Simulation summary

With DFT (LDA), we obtain for CdMoF6 (R-3) a magnetization M of 0.25 Bohr magnetons per atom.
With v2-sregTM, we obtain for GaTiO3 (No. 161) a magnetization M of 0.20 Bohr magnetons per atom.
With DFT (LDA), we obtain for PtNO2F6 (No. 65) (-1.6% uniaxial strain along [010]) a magnetization M of 0.10 Bohr magnetons per atom.
Calculations on Co8MoW2Ti (No. 156) with DFT-r2SCAN yield a magnetization M of 1.17 Bohr magnetons per atom.
With v2-sregTM, we obtain for VHfTaS6 (R3) a magnetization M of 0.22 Bohr magnetons per atom.
Calculations on LiNbO3-type MnTiO3 with DFT-r2SCAN yield a magnetization M of 0.00 Bohr magnetons per atom.
Calculations on AlIrCa2O6 (No. 12) with OFR2 yield a magnetization M of 0.14 Bohr magnetons per atom.
Calculations on AlCo3Mn2 (No. 164) with SOGGA yield a magnetization M of 1.33 Bohr magnetons per atom.
Calculations on UPd4Sn (F-43m) with optB88-vdW yield a magnetization M of 0.34 Bohr magnetons per atom.
Calculations on NbGd3O7 (No. 20) (+4.5% shear strain between [010] and [100]) with DFT-r2SCAN yield a magnetization M of 1.91 Bohr magnetons per atom.
Calculations on W2TiCr2N5 (No. 156) (P3m1 order with 10% unlike pairs) with BEEF-vdW yield a magnetization M of 0.18 Bohr magnetons per atom.
Calculations on Mn4Co3Pt (P4/mmm) (on the lattice of Mn4Co3Ni) with DFT-PBEsol yield a magnetization M of 2.08 Bohr magnetons per atom.
With DFT (LDA), we obtain for cubic Laves phase Al2Ho (+3.6% uniaxial strain along [001]) (remark: not the ground state; doubtful: the cells may differ in a second way, such as a distortion that only some of them made, so their differences needn't come from the stated change) a magnetization M of 1.18 Bohr magnetons per atom. In experiments on unstrained Al2Ho (Fd-3m), the saturation moment per atom is 3.06 μB (single crystal, 4.2 K, magnetization).
With DFT-PBEsol, we obtain for FeRu2LaO6 (No. 146) a magnetization M of 0.30 Bohr magnetons per atom.
With DFT-PBEsol, we obtain for Ti2WCr3C6 (No. 12) a magnetization M of 0.18 Bohr magnetons per atom.
Calculations on MnNiAl2 (P4/mmm) with r2SCAN+rVV10 yield a magnetization M of 0.69 Bohr magnetons per atom. In experiments on Ni0.5Mn0.5Al (alloy, Pm-3m), the saturation moment per atom is 0.385 μB (4 K, vibrating sample magnetometry).